Computed values

[r2SCAN+U] AgCoF3 (C2/c): largest atom-resolved magnetic moment = 2.63 μ_B, magnetic polarization J = 0.00 T, energy advantage of parallel spin alignment over the best alternative arrangement = -34 meV per magnetic atom
[r2SCAN+rVV10] MgMnSi (P4/nmm): largest atom-resolved magnetic moment = 3.27 μ_B, magnetic polarization J = 0.00 T, spin polarization ratio at the Fermi energy (absolute value) = 0.0 %, energy advantage of parallel spin alignment over the best alternative arrangement = -62 meV per magnetic atom
[r2SCAN meta-GGA] SmCrSe3 (Pnma) (remark: 4f moments left out): largest atom-resolved magnetic moment = 2.89 μ_B, magnetic polarization J = 0.00 T, energy advantage of parallel spin alignment over the best alternative arrangement = -14.4 meV per magnetic atom
[r2SCAN meta-GGA] MgVO3 (Pnma): largest atom-resolved magnetic moment = 0.71 μ_B, magnetic polarization J = 0.20 T, energy advantage of parallel spin alignment over the best alternative arrangement = 1 meV per magnetic atom
[r2SCAN meta-GGA] Rb2MoBr6 (I4/mmm): largest atom-resolved magnetic moment = 1.47 μ_B, magnetic polarization J = 0.00 T, energy advantage of parallel spin alignment over the best alternative arrangement = -7 meV per magnetic atom
[GGA-PBE] FeNi (Pnma): largest atom-resolved magnetic moment = 2.65 μ_B, magnetic polarization J = 1.69 T, spin polarization ratio at the Fermi energy (absolute value) = 64 %, energy advantage of parallel spin alignment over the best alternative arrangement = 58 meV per magnetic atom; vs experiment: FeNi (Fm-3m): saturation magnetisation = 1.6 T (300 K, saturation flux density, quasi-static); FeNi (alloy, Fm-3m): ordered moment = 2.6 μB (for Fe, neutron diffuse scattering)
[r2SCAN meta-GGA] EuTl3 (Pm-3m): largest atom-resolved magnetic moment = 6.91 μ_B, magnetic polarization J = 0.00 T, spin polarization ratio at the Fermi energy (absolute value) = 0.0 %, energy advantage of parallel spin alignment over the best alternative arrangement = -9 meV per magnetic atom
[r2SCAN+U] Ag2CoF7 (P-1): largest atom-resolved magnetic moment = 3.10 μ_B, magnetic polarization J = 0.00 T, energy advantage of parallel spin alignment over the best alternative arrangement = -144 meV per magnetic atom
[GGA-PBE] CoScTaO5 (Cmc21): largest atom-resolved magnetic moment = 2.39 μ_B, magnetic polarization J = 0.00 T, energy advantage of parallel spin alignment over the best alternative arrangement = -27 meV per magnetic atom
[r2SCAN meta-GGA] Pr2Ti2O3Se2 (I4/mmm) (remark: 4f moments left out): largest atom-resolved magnetic moment = 0.85 μ_B, magnetic polarization J = 0.00 T, spin polarization ratio at the Fermi energy (absolute value) = 0.0 %, energy advantage of parallel spin alignment over the best alternative arrangement = -108 meV per magnetic atom
[r2SCAN+U] CoFeF6 (P21/c): largest atom-resolved magnetic moment = 4.06 μ_B, magnetic polarization J = 0.11 T, energy advantage of parallel spin alignment over the best alternative arrangement = -146 meV per magnetic atom
[r2SCAN+U] Ba4CoO5 (Cmcm): largest atom-resolved magnetic moment = 0.94 μ_B, magnetic polarization J = 0.00 T, energy advantage of parallel spin alignment over the best alternative arrangement = -2 meV per magnetic atom